First-principles data

compound, symmetry, case, theory, result, measured
Cu2CdSiSe4, Pmn21, -, r²SCAN+rVV10, theoretical density 5.48 g/cm³; energy above the convex hull of competing phases -1 meV/atom; atomisation energy per atom 3.61 eV per atom, -
defect chalcopyrite CdGa2Te4, I-4, -, HSEsol, cell volume per atom 31.4 Å³/atom, volume = 31.32 Å³/atom (diffraction)
CaMg4Ir, Pmma, -, DFT (PBEsol), theoretical density 4.01 g/cm³; energy above the convex hull of competing phases 16 meV/atom; Fermi-level density of states 0.51 per eV per atom, -
Ba2Nb5O9, P4/mmm, -, r2SCAN meta-GGA, "plasma frequency anisotropy ω_p,mid/ω_p,max along the principal axes 1; solar-weighted absorptance of a planar surface 62 %; visible light transmittance of a film 10 nm thick 51 %; plasmonic figure of merit −ε′/ε″ at 633 nm 0.00; reflectivity at 633 nm 34 %; polarization-dependent reflectance difference (633 nm) 12 points", -
Ca2Hf7O16, R-3, -, r2SCAN meta-GGA, theoretical density 8.64 g/cm³; energy above the convex hull of competing phases 3 meV/atom; atomisation energy per atom 7.51 eV per atom, density = 8.346 g/cm³ (powder)
Ti2Te, C2/m, (001) surface, r2SCAN meta-GGA, workfunction 3.80 eV, -
La3Mg7Ir4, C2/m, -, r2SCAN meta-GGA, elastic shear modulus 30 GPa; Young modulus 79 GPa, -
NiTi6N4, Cmcm, -, r2SCAN meta-GGA, theoretical density 5.55 g/cm³; energy above the convex hull of competing phases 2 meV/atom; atomisation energy per atom 6.29 eV per atom; Fermi-level density of states 0.47 per eV per atom, -
γ-orthorhombic boron, -, -, AMSET (on r²SCAN's bands), photodiode electron mobility μ_n 491.1 cm²/Vs; hole mobility in the photodiode 332.0 cm²/Vs, -
Sc2ZnN, Cmcm, -, isotropic Eliashberg theory in r²SCAN, superconducting critical temperature T_c from the isotropic Eliashberg equations 0.1 K, -
defect chalcopyrite cadmium aluminum selenide, -, -, Boltzmann equation in r²SCAN, "fraction of the phonon thermal conductivity carried by interband tunneling at 300 K (r2SCAN BTE) 1.00 %; ratio of κ_L in the most conductive direction to that in the least conductive at 300 K (Boltzmann transport, r²SCAN) 1.05; lowest principal lattice thermal conductivity at 300 K from the phonon Boltzmann equation with r2SCAN force constants 4.81 W/m-K; mean relative spectral width of the phonon modes at 300 K from Boltzmann transport theory at the r²SCAN level 1.00 %; direction-averaged lattice contribution to the thermal conductivity at 300 K from Boltzmann transport theory at the r2SCAN level 4.88 W/m-K; direction-averaged κ_L (r2SCAN, 300 K, 20 nm grains) 1.26 W/m-K", -
PdAsSe, P213, (100) surface, r2SCAN meta-GGA, workfunction 5.04 eV, -